Task: estimate the DD-PBE0 result for h-BN (P63/mmc) (+4.5% shear strain between [0001] and [1-100]).
Answer: calculated E_g^dir 6.674 eV
In the lab, BN (hexagonal layered, P63/mmc) shows a smallest direct gap of 6.36 eV (film, 300 K, photocurrent excitation spectroscopy).

Task: estimate the PBE0 result for orthorhombic K2AuBi (Cmcm).
Answer: calculated E_g^dir 2.001 eV